Within HSE06, a La3InGe(1 1 0) slab (No. 69) (8.7 Å thick film) is found to have a density of states within about 0.2 eV of the Fermi level of 0.761 states/eV per atom.
Within MACE-MPA-0 (machine-learned potential), a SrSn2Te3(0 1 0) slab (No. 71) (9.6 Å thick film) is found to have a surface energy of 0.24 J/m2.
Within MS-B86bl, a Cu2PSe4(1 0 1) slab (No. 121) (4.8 Å thick film) (remark: doubtful: it includes the strain energy of another functional's geometry) is found to have a surface energy of 0.09 J/m2.
Within r²SCAN, a LaFeO3(11-20) slab (No. 167) (8.2 Å thick film) is found to have a magnetic moment of 0.82 μB/atom.
CsLaTe2 (No. 166) was studied in PBEsol+SOC, where its calculated widest gap near the Fermi level equals 1.333 eV and its calculated gap between filled and empty levels equals 1.333 eV.
Experiment gives SiC (R3m) a band gap of 2.73 eV (24-layer polytype, the lowest indirect exciton gap, at an unstated temperature). 24R-SiC (R3m) was studied in r²SCAN-L, where its calculated widest gap near the Fermi level equals 2.021 eV and its calculated gap between filled and empty levels equals 2.021 eV.
Within HSE06, GaAl4P4As (No. 82) is found to have a calculated widest gap near the Fermi level of 2.238 eV and a calculated gap between filled and empty levels of 2.238 eV.
Sr2Sn2ZnCdSb4 (No. 8) was studied in r²SCAN, where its density of states within about 0.4 eV of the Fermi level equals 0.138 states/eV per atom and its energy of mixing from SrSnZnSb2 and SrSnCdSb2 in the Cmc21 structure equals 2.758 meV/atom.
a WRuGe2(1 1 0) slab (No. 225) (6.5 Å thick film) was studied in HSEsol+SOC, where its calculated band gap equals 0.00 eV.
Within MACE-MPA-0 (machine-learned potential), a neutral B-on-P antisite defect in B2NP (No. 115) (supercell size: 64 atoms, reference: pure elements) (remark: doubtful: it relaxed to a cell whose proportions differ from the given one's by over 8%) is found to have a formation energy of 0.00 eV.
ZrIrCu (No. 63) was studied in MACE-MPA-0 (machine-learned potential), where its formation energy equals -0.59 eV/atom.
Within r²SCAN+rVV10+SOC, a W2IrPt(1 1 0) slab (No. 123) (3.9 Å thick film) is found to have a surface energy of 3.42 J/m2.
Within TM, Te substituting for Sc in delafossite ScCuO2 (R-3m) (1 in 7) is found to have a net spin moment of the cell of 0.999 μB and a largest spin moment on one atom of 0.324 μB.
a BaV2O6(0 1 0) slab (No. 12) (7.5 Å thick film) was studied in HSE06, where its ionization potential equals 7.82 eV.
A neutral Br vacancy in a sheet of PtSe2Br2 (cell size N_atoms = 20) was studied in HSE06 (remark: doubtful), where its electron affinity equals 5.80 eV.
Within HSE06, a neutral O vacancy (next to 1 Al) in MgLuAlO4 (No. 160) (cell size N_atoms = 28) is found to have a calculated widest gap near the Fermi level of 2.740 eV and a calculated gap between filled and empty levels of 2.740 eV.
AuCu4Zn4 (No. 139) was studied in MS-B86bl, where its density of states within about 0.4 eV of the Fermi level equals 0.285 states/eV per atom.
Within r²SCAN, a CsTlTeSe2(0 1 0) slab (No. 12) (10.7 Å thick film) is found to have an ionization potential of 4.01 eV.
an YbCuBi(10-10) slab (No. 186) (7.9 Å thick film) was studied in v2-sregTM, where its density of states within about 0.2 eV of the Fermi level equals 0.129 states/eV per atom.
a fluorite-type PtSn2(1 1 0) slab (6.8 Å thick film) was studied in MACE-MPA-0 (machine-learned potential), where its surface energy equals 0.60 J/m2.
A neutral Ti-on-Cu antisite (12-fold site) in Ti3Cu4Si2 (P-62m) (27-atom cell, from the pure elements) was studied in vdW-DF2 (remark: doubtful: it includes the strain energy of another functional's geometry), where its formation energy equals 0.84 eV.
When Cd0.5Zn0.5S0.5Se0.5 (wurtzite, P63mc) is measured, the band gap is 2.43 eV (film, 300 K, optical transmission). Within r²SCAN, CdZnSSe (No. 6) is found to have a calculated widest gap near the Fermi level of 1.315 eV and a calculated gap between filled and empty levels of 1.315 eV.
When bulk Cd2ZnSe3 (alloy, P63mc) is measured, the band gap is 1.99 eV (295 K, photoluminescence). Within HSE06, a Cd2ZnSe3(11-20) slab (No. 156) (8.4 Å thick film) is found to have a calculated smallest direct gap of 2.385 eV.
Within GGA-PBEsol, Si-site Se in chalcopyrite CdSiP2 (site fraction 1/8) is found to have a substitution energy of 2.75 eV.